Compound  Space group  Case  Method  Calculated energy gap [eV]  experimental value
Ca-Y-Ir-Rh compound CaYIrRh₃  R3m  -  HSE06  0.00  -
H4SnNI3  R3  -  r²SCAN+rVV10  1.54  -
MgZn₃O₂S₂  C2  -  r²SCAN  2.10  -
CuAsS  P-3m1  under biaxial strain of -1.6% in the (10-10) plane  r²SCAN+SOC  0.00  -
BaBi₂O₄ (barium bismuth oxide)  Cmcm  -  r²SCAN  1.37  -
Cd₂Zn₂STe₃  Amm2  -  RS-DDH  1.22  -
NaLiCdO2  C2/m  +0.75% biaxial strain in the (001) plane  evGW0@r²SCAN  2.75  -
Cs₂K₂ZnSb₂ (cesium potassium zinc antimonide)  R-3m  -  HSE06  1.44  -
ZnCd₄SSe₄  Imm2  sheared by +4.5% between the [100] and [010] axes  evGW@r²SCAN  1.72  -
InMgF3  Pm-3m  -  TASK  4.40  -
BaSrAg₂P₂ (barium strontium silver phosphide)  P-3m1  under biaxial strain of -1.2% in the (0001) plane  M05-2X  2.60  -
ordered In₀.₅Al₀.₅P  P3m1  -  DD-r²SCANH  2.31  In0.5Al0.5P (alloy, F-43m): smallest direct gap 2.69 eV (film, 5 K)